DFT results

PBEsol predicts that B2 rhodium aluminide [Pm-3m, cubic] has a density of states N(E) averaged over approximately EF ± 0.4 eV of 0.282 states/eV per atom, a Hill shear modulus of 107.5 GPa, a VRH-averaged elastic modulus E of 276.0 GPa, a second-order elastic constant C11 of 336.6 GPa, a second-order elastic constant C12 of 151.2 GPa and a second-order elastic constant C44 of 118.6 GPa.
PBEsol gives the zirconium indium nitride ZrIn3N4 [Pm-3m, cubic] a density of states N(E) averaged over approximately EF ± 0.4 eV of 0.254 states/eV per atom, a largest normal-mode wavenumber at the simulation cell's Brillouin-zone center of 459.2 cm-1 and a mixing enthalpy with respect to Fm-3m ZrN and Fm-3m InN of 154.6 meV per atom.
LDA gives hexagonal niobium diboride a density of states N(E) averaged over approximately EF ± 0.4 eV of 0.334 states/eV per atom.
LDA predicts that rock-salt LaTe [Fm-3m] has a density of states N(E) averaged over approximately EF ± 0.4 eV of 0.604 states/eV per atom.
PBE predicts that PtAuCu6 intermetallic [Fm-3m, cubic] has a density of states N(E) averaged over approximately EF ± 0.4 eV of 0.278 states/eV per atom, a Hill shear modulus of 57.67 GPa, a VRH-averaged elastic modulus E of 153.8 GPa, a largest normal-mode wavenumber at the simulation cell's Brillouin-zone center of 229.8 cm-1, a mixing enthalpy with respect to Pm-3m AuCu3 and Pm-3m PtCu3 of -10.62 meV per atom and a Voigt-Reuss-Hill Poisson ratio ν_VRH of 0.333.
PBEsol gives AlB2-type lutetium diboride a density of states N(E) averaged over approximately EF ± 0.4 eV of 0.274 states/eV per atom, a Hill shear modulus of 183.7 GPa, a VRH-averaged elastic modulus E of 415.7 GPa, a second-order elastic constant C11 of 448.3 GPa, a second-order elastic constant C12 of 49.99 GPa and a second-order elastic constant C13 of 84.33 GPa.
BLYP gives Mg2AgRh intermetallic [Fm-3m, cubic] a density of states N(E) averaged over approximately EF ± 0.4 eV of 0.403 states/eV per atom and a mixing enthalpy with respect to Pm-3m MgRh and Pm-3m MgAg of -25.50 meV per atom.
Measurements on Li (Im-3m) find a plasma energy of 6.4 eV (by fitting optical data). PBEsol gives body-centered cubic lithium metal (started as bcc) a density of states N(E) averaged over approximately EF ± 0.4 eV of 0.482 states/eV per atom, a polarization-averaged intraband plasma energy of 6.715 eV and a direction-averaged ρλ of 9.428 10⁻¹⁶ Ω m².
PBEsol predicts that VW [Pm-3m] has a density of states N(E) averaged over approximately EF ± 0.4 eV of 0.762 states/eV per atom, a largest normal-mode wavenumber at the simulation cell's Brillouin-zone center of 293.4 cm-1 and a ΔH_mix from the Im-3m end members V and W of -81.94 meV per atom.
PBEsol gives NbMo intermetallic [Pm-3m, cubic] a density of states N(E) averaged over approximately EF ± 0.4 eV of 0.662 states/eV per atom, a Hill shear modulus of 89.93 GPa, a VRH-averaged elastic modulus E of 239.2 GPa, a largest normal-mode wavenumber at the simulation cell's Brillouin-zone center of 259.0 cm-1, a ΔH_mix from the Im-3m end members Mo and Nb of -126.2 meV per atom and a Voigt-Reuss-Hill Poisson ratio ν_VRH of 0.330.
PBEsol gives ZrV3 intermetallic [Fm-3m, cubic] a density of states N(E) averaged over approximately EF ± 0.4 eV of 1.716 states/eV per atom, a Hill shear modulus of 25.72 GPa, a VRH-averaged elastic modulus E of 73.14 GPa, a largest normal-mode wavenumber at the simulation cell's Brillouin-zone center of 236.3 cm-1, a ΔH_mix from the Im-3m end members V and Zr of 178.3 meV per atom and a Voigt-Reuss-Hill Poisson ratio ν_VRH of 0.422.
PBEsol gives TaAu3 intermetallic [Fm-3m, cubic] a density of states N(E) averaged over approximately EF ± 0.4 eV of 0.391 states/eV per atom and a largest normal-mode wavenumber at the simulation cell's Brillouin-zone center of 140.8 cm-1.